| compound | space group | method | average volume per atom [Å^3/atom] | expt. |
|---|---|---|---|---|
| Sc2Os3Si (scandium osmium silicide) | P63/mmc, No. 194 | r²SCAN | 16 | - |
| K-Pt-Bi compound KPtBi | P213, No. 198 | r²SCAN | 32 | - |
| BaSrZnTe3 | Pnma | r²SCAN | 36 | - |
| Fe-Co-Ni-Pt compound FeCo2Ni3Pt3 | C2, No. 5 | r²SCAN | 13 | - |
| La-Ni-Al compound LaNiAl2 | Cmmm, No. 65 | PBEsol | 20 | - |
| Ca7Si16O39 | R3 | r²SCAN | 16 | - |
| Li6La5Se8 (lithium lanthanum selenide) | R-3m, No. 166 | r2SCAN+rVV10 | 23 | - |
| K4Cu3Zn4Ge3As13 | R3, No. 146 | r²SCAN | 22 | - |
| LiAgPbSiS4 | I-4, No. 82 | HSE06+D3 | 20 | - |
| BiOF (bismuthyl fluoride) | Pnma, No. 62 | r²SCAN | 16 | BiOF (P4/nmm): volume = 14.66 Å³/atom (diffraction) |
| Nd-Zn compound NdZn4 | Cmcm, No. 63 | r²SCAN | 19 | - |
| MgFe2PdO6 | R3 | r2SCAN+U | 10 | - |
| rock-salt hafnium(IV) carbide | Fm-3m, No. 225 | r²SCAN | 12 | - |
| Mg6ZrS8 (magnesium zirconium sulfide) | Fm-3m, No. 225 | HSE06 | 19 | - |
| Zn3Ni13O16 (zinc nickel oxide) | Im-3m, No. 229 | r2SCAN+U | 9 | - |
| Hg2AuAlTe4 (mercury gold aluminum telluride) | I-42m, No. 121 | r2SCAN+rVV10 | 32 | - |